Simulation summary

WMoTe4 in P-6m2, #187, -1.5% biaxial strain in the (0001) plane by r2SCAN → calculated largest energy gap near the Fermi level 0.806 eV, calculated energy gap between occupied and unoccupied states 0.806 eV
CsFe2As2 in I4/mmm, #139, (101) facet, d_slab = 3.6 Å by r2SCAN → work function Φ 4.23 eV [experiment: CsFe2As2 (122-type iron arsenide, I4/mmm): work function = 1.3 eV ((001) face, photoemission spectroscopy)]
WC-type NbN, (11-20) facet, d_slab = 7.3 Å by PET-OMAD-S (machine-learned potential) → surface energy γ 2.84 J m⁻²
HgZn3S2Se2 in Amm2, #38, antimony atom occupying a sulfur lattice site (next to 4 Zn), with 12.5% antimony by HSE06 → calculated largest energy gap near the Fermi level 1.340 eV
Ti3CN2 in P-3m1, #164, sulfur atom occupying a nitrogen lattice site, 1 in every 8 substituted by PBE → electronic density of states near the Fermi level (within about 0.4 eV) 0.384 states/eV per atom
TiMoSi2 in P2_1/m, #11 by optB88-vdW → formation energy per atom -0.41 eV/atom
PdSeS in Pca2_1, #29, (100) facet, d_slab = 8.7 Å by PBE (remark: doubtful: it includes the strain energy of another functional's geometry) → surface energy γ 0.48 J m⁻²
LaPtNiSi2 in I4mm, #107, (100) facet, d_slab = 8.3 Å by PBEsol → surface energy γ 1.48 J m⁻²
A15 Nb3Pt in Pm-3n, neutral H interstitial, 32-atom cell by PBEsol → electronic density of states near the Fermi level (within about 0.4 eV) 0.992 states/eV per atom
rock-salt ScN in Fm-3m by SevenNet-l3i5 (machine-learned potential) → V/N 11.5 Å^3/atom [experiment: volume = 10.94 Å³/atom (diffraction)]
zinc-blende CdSe in F-43m, (110) surface, 8.8 Å film by HSE06@PBE → calculated E_g^dir 2.107 eV [experiment: bulk CdSe (sphalerite, F-43m): band gap = 1.7 eV (300 K, direct)]
cubic CsO4Cl, (110) facet, d_slab = 11.4 Å by PBE → minimum distance between any two atoms 1.459 angstrom